HSE06@PBE gives ordered Sn0.5Ge0.5S (space group Pmn21) a calculated smallest direct gap of 1.601 eV.

hybrid DFT (HSE06) gives ordered LiI0.5Br0.5 (space group P4/mmm) a calculated smallest direct gap of 5.511 eV.

HSE06@PBE predicts that cubic perovskite CsGeI3 has a calculated smallest direct gap of 0.841 eV. Experiment gives CsGeI3 (R3m) a band gap of 1.6 eV.

HSE06@PBE gives Tl12NFBr8 (space group P4/m) (+1.5% shear strain between [001] and [100]) a calculated smallest direct gap of 1.679 eV.

HSE06@PBE predicts that MgCdSn2O6 (space group R3) (+1.5% biaxial strain in the (11-20) plane) has a calculated smallest direct gap of 3.075 eV.

hybrid DFT (HSE06) predicts that Al2Ga3InN6 (space group P3m1) has a calculated smallest direct gap of 2.024 eV.

HSE06@PBE gives GaAlSb2 (space group P3m1) (+1.5% uniaxial strain along [1-100]) a calculated smallest direct gap of 0.682 eV.

HSEsol gives ScSbSe2Te (space group R3m) (+2.25% uniaxial strain along [1-100], other dimensions held) a calculated smallest direct gap of 0.792 eV.

PBEsol0 gives Zn2NCl (space group P3m1) (+2% biaxial strain in the (0001) plane, other dimensions held) a calculated smallest direct gap of 1.652 eV. As measured, unstrained Zn2NCl (Pna21) has a band gap of 3.21 eV.

PBE+D4 gives SbSBr (space group Pnma) (+1.5% biaxial strain in the (001) plane) a calculated smallest direct gap of 1.770 eV. Measurements on unstrained SbSBr (Pnma) find an optical gap of 2.2 eV (approximate, light absorption).

DFT (r2SCAN) predicts that a 2D sheet of SnBi2CdS6 has a calculated smallest direct gap of 1.431 eV.

WC gives ordered AlAs0.5Sb0.5 (space group P-4m2) (on the lattice of Ga2AsSb) a calculated smallest direct gap of 1.017 eV.

rev-vdW-DF2 gives W2Mo2SeTe7 (space group P3m1) (+3.6% shear strain between [1-100] and [0001]) a calculated smallest direct gap of 0.761 eV.

DFT (PBE) gives TaPb2LuO6 (space group R3) (on the lattice of LaPb2TaO6) a calculated smallest direct gap of 2.361 eV.

hybrid DFT (HSE06) predicts that tetragonal ZrOS (space group P4/nmm) (-3.6% biaxial strain in the (110) plane, other dimensions held) has a calculated smallest direct gap of 1.409 eV.

DFT (PBEsol) predicts that H2TeO3 (space group P1) (at 5 GPa) (remark: doubtful) has a calculated smallest direct gap of 3.443 eV.

HSE06@PBE gives ordered Sn0.25Ge0.25Si0.5O2 (space group Pmmm) a calculated smallest direct gap of 4.361 eV.

optB86b-vdW predicts that kochkarite (PbBi4Te7) (space group P-3m1) (-1.5% biaxial strain in the (0001) plane) has a calculated smallest direct gap of 0.385 eV. In experiments on unstrained PbBi4Te7 (P-3m1), the band gap is 0.2 eV.

DFT (PBEsol) gives ordered Y3Sc0.5In0.5N4 (space group C2/m) (+2% biaxial strain in the (001) plane) a calculated smallest direct gap of 0.634 eV.

DFT (PBEsol) gives LuSi2NbO8 (space group I-4m2) (-1.5% biaxial strain in the (001) plane) a calculated smallest direct gap of 2.928 eV.

PBE0@PBE gives PbHfSr2O6 (space group Fm-3m) a calculated smallest direct gap of 5.012 eV.

DFT (LDA) predicts that SbAsTa2O8 (space group P1) has a calculated smallest direct gap of 2.438 eV.

hybrid DFT (HSE06) predicts that a sheet of TiS2 (on the lattice of SnS2) has a calculated smallest direct gap of 1.501 eV.

B3LYP gives ZrO2 (space group P42/nmc) a calculated smallest direct gap of 6.055 eV. As measured, ZrO2 (tetragonal, P42/nmc) has a smallest direct gap of 5.87 eV (film, nanostructure, 5 nm layers in Al2O3 nanolaminate, Al2O3 absorption subtracted, optical transmission and reflection).